Simulation summary

AlAsGaN [No. 6] by r2SCAN => ρ 4.376 g/cm³, average nearest-neighbor distance ⟨d_NN⟩ 2.033 Å
ordered GaSb₀.₂₅P₀.₇₅ [No. 215] by PBEsol => ρ 4.661 g/cm³, average nearest-neighbor distance ⟨d_NN⟩ 2.408 Å, a-axis length 5.602 Å, mean Ga-site bond distance (CN = 4) 2.428 Å
ScPb2TaO6 [C2/m] by r2SCAN => ρ 9.110 g/cm³, average nearest-neighbor distance ⟨d_NN⟩ 2.129 Å, a-axis length 9.911 Å, lattice parameter b 5.746 Å, unit cell dimension c 5.787 Å, conventional-cell β 125.5 degrees
Zn4AsI5 [I4/mmm] by PBE+D3(BJ) => ρ 5.370 g/cm³, average nearest-neighbor distance ⟨d_NN⟩ 2.692 Å, a-axis length 5.538 Å, unit cell dimension c 19.58 Å, first-shell ⟨d⟩ at the Zn site 2.775 Å
ordered Si₀.₃₇₅Ge₀.₆₂₅ [No. 215] by PBE => ρ 4.155 g/cm³, average nearest-neighbor distance ⟨d_NN⟩ 2.434 Å, a-axis length 5.634 Å, mean Ge-site bond distance (CN = 4) 2.446 Å
α-bismuth triselenide by PBE+D3(BJ) => ρ 7.742 g/cm³, average nearest-neighbor distance ⟨d_NN⟩ 2.903 Å, a-axis length 4.141 Å, unit cell dimension c 28.38 Å, first-shell ⟨d⟩ at the Se site 2.964 Å; vs expt.: density 7.51 g/cm³ (298 K), a = 4.139, c = 28.634 Å (tetradymite, single crystal, hexagonal setting, single-crystal XRD)
HfO₆Si₂ [No. 15] by PBE => ρ 4.685 g/cm³, average nearest-neighbor distance ⟨d_NN⟩ 1.674 Å, a-axis length 9.956 Å, lattice parameter b 9.191 Å, unit cell dimension c 5.429 Å, conventional-cell β 109.3 degrees
Cl₁₂Cs₄GaTa [No. 166] by PBEsol => ρ 3.649 g/cm³, average nearest-neighbor distance ⟨d_NN⟩ 2.593 Å, a-axis length 7.290 Å, unit cell dimension c 35.82 Å, mean Ta-site bond distance (CN = 6) 2.355 Å
AlAs₂Ti [No. 115] by PBE => ρ 3.842 g/cm³, average nearest-neighbor distance ⟨d_NN⟩ 2.502 Å, a-axis length 4.039 Å, unit cell dimension c 5.954 Å, mean As-site bond distance (CN = 4) 2.509 Å
ordered Ta₀.₅Nb₀.₅C [No. 166] by LDA => ρ 11.40 g/cm³, average nearest-neighbor distance ⟨d_NN⟩ 2.210 Å
BiIn3Se2Te4 [R3m] by rev-vdW-DF2 => ρ 6.784 g/cm³, average nearest-neighbor distance ⟨d_NN⟩ 2.933 Å, a-axis length 4.231 Å, unit cell dimension c 57.86 Å, mean In-site bond distance (CN = 6) 2.971 Å
B2NP [Cm] by PBE => ρ 3.057 g/cm³, average nearest-neighbor distance ⟨d_NN⟩ 1.668 Å, a-axis length 10.10 Å, lattice parameter b 5.807 Å, unit cell dimension c 5.927 Å, conventional-cell β 123.6 degrees
Mo₂NbSe₈W [No. 187] by rVV10 => ρ 7.011 g/cm³, average nearest-neighbor distance ⟨d_NN⟩ 2.587 Å, a-axis length 3.392 Å, unit cell dimension c 26.15 Å, mean Se-site bond distance (CN = 3) 2.587 Å
Al₂O₈TaV [No. 8] by PBEsol => ρ 5.093 g/cm³, average nearest-neighbor distance ⟨d_NN⟩ 1.801 Å, a-axis length 12.00 Å, lattice parameter b 3.697 Å, unit cell dimension c 6.393 Å, conventional-cell β 108.0 degrees
Ga₅InN₆ [No. 10] by PBE => ρ 7.170 g/cm³, average nearest-neighbor distance ⟨d_NN⟩ 2.077 Å, a-axis length 5.485 Å, lattice parameter b 3.052 Å, unit cell dimension c 7.576 Å, conventional-cell β 91.47 degrees
GaP₂Sb [No. 115] by PBE => ρ 4.124 g/cm³, average nearest-neighbor distance ⟨d_NN⟩ 2.486 Å, a-axis length 3.991 Å, unit cell dimension c 6.408 Å, mean Sb-site bond distance (CN = 4) 2.729 Å
AuBrILi [No. 156] by PBE+D3(BJ) => ρ 6.079 g/cm³, average nearest-neighbor distance ⟨d_NN⟩ 2.694 Å, a-axis length 4.308 Å, unit cell dimension c 20.94 Å, mean Li-site bond distance (CN = 7) 2.823 Å
fluorite-type barium fluoride by PBEsol => ρ 4.938 g/cm³, average nearest-neighbor distance ⟨d_NN⟩ 2.675 Å, a-axis length 6.178 Å, mean Ba-site bond distance (CN = 8) 2.675 Å; vs expt.: density 4.9 g/cm³ (CaF2 type, powder, 300 K, X-ray diffraction), a = 6.19 Å
HfSe₈TiZr₂ [No. 111] by PBEsol => ρ 6.368 g/cm³, average nearest-neighbor distance ⟨d_NN⟩ 2.574 Å, a-axis length 6.513 Å, unit cell dimension c 6.397 Å, first-shell ⟨d⟩ at the Se site 2.635 Å
CuGaOTe [No. 160], under 2 GPa by LDA => ρ 7.669 g/cm³, average nearest-neighbor distance ⟨d_NN⟩ 2.287 Å, mean Cu-site bond distance (CN = 12) 2.819 Å
BeSe₂Zn [No. 122] by PBE => ρ 4.761 g/cm³, average nearest-neighbor distance ⟨d_NN⟩ 2.312 Å, a-axis length 5.481 Å, unit cell dimension c 10.79 Å, mean Se-site bond distance (CN = 2) 2.258 Å
spinel MnO₄Rh₂, ε_biax = +2.4% in the (001) plane by PBEsol => ρ 6.816 g/cm³, average nearest-neighbor distance ⟨d_NN⟩ 2.039 Å, shortest bond length from Rh to its first coordination sphere 2.042 Å, longest center-to-vertex distance in the Rh coordination polyhedron 2.058 Å, strain perpendicular to the (001) plane -3.104 %
Al₂FeMnPt₄ [No. 166] by PBEsol => ρ 13.83 g/cm³, average nearest-neighbor distance ⟨d_NN⟩ 2.621 Å, a-axis length 4.311 Å, unit cell dimension c 21.15 Å, mean Fe-site bond distance (CN = 14) 2.809 Å
C₂TiW [No. 166] by PBEsol => ρ 10.59 g/cm³, average nearest-neighbor distance ⟨d_NN⟩ 2.153 Å, a-axis length 3.044 Å, unit cell dimension c 14.99 Å, mean Ti-site bond distance (CN = 6) 2.150 Å